Experiment gives Ni2CuSn (Fm-3m) at ambient pressure a = 5.932 Å (diffraction). Ni2CuSn (space group Fm-3m) (at 4 GPa) was studied in r²SCAN, where its a equals 5.872 Å, its ρ equals 9.831 g/cm^3, its average nearest-neighbour interatomic distance equals 2.543 Å and its Ni-site bond length averaged over the 8 nearest neighbours equals 2.543 Å.
rhombohedral barium scandium oxide (Ba3Sc4O9) (space group #148) (-2% biaxial strain in the (0001) plane) was studied in GGA-PBEsol, where its a equals 5.642 Å, its lattice parameter c equals 23.93 Å, its ρ equals 5.558 g/cm^3 and its out-of-plane strain normal to (0001) equals 0.989 %.
tetragonal manganese nickel nitride (MnNiN2) (space group #122) was studied in r²SCAN, where its a equals 4.281 Å, its lattice parameter c equals 8.442 Å, its ρ equals 6.082 g/cm^3 and its average nearest-neighbour interatomic distance equals 1.817 Å.
Within HSE06+D3, monoclinic In2Bi2Te3S3 (space group #6) is found to have an a of 7.221 Å, a unit-cell parameter b of 4.049 Å, a lattice parameter c of 10.08 Å, a ρ of 6.432 g/cm^3, an average nearest-neighbour interatomic distance of 2.734 Å and a β (conventional cell) of 99.27 deg.
Within GGA-PBEsol, tetragonal francium manganese antimonide (FrMnSb) (space group #129) is found to have an a of 4.578 Å, a lattice parameter c of 9.459 Å, a ρ of 6.698 g/cm^3 and an average nearest-neighbour interatomic distance of 3.049 Å.
trigonal Al3InSbAs3 (space group #156) (-2% biaxial strain in the (0001) plane) was studied in HSE, where its a equals 4.081 Å, its lattice parameter c equals 13.84 Å, its ρ equals 4.511 g/cm^3, its average nearest-neighbour interatomic distance equals 2.489 Å, its minimum first-shell distance around In equals 2.570 Å and its longest In bond length in the first coordination shell equals 2.801 Å.
trigonal Mo3TiSi2C6 (space group #156) was studied in r²SCAN, where its a equals 3.161 Å, its lattice parameter c equals 16.66 Å, its ρ equals 5.343 g/cm^3 and its average nearest-neighbour interatomic distance equals 1.954 Å.
TiMnCrO6 (space group P312) was studied in r²SCAN (remark: not the ground state), where its a equals 4.810 Å, its lattice parameter c equals 4.309 Å, its ρ equals 4.823 g/cm^3 and its average nearest-neighbour interatomic distance equals 1.899 Å.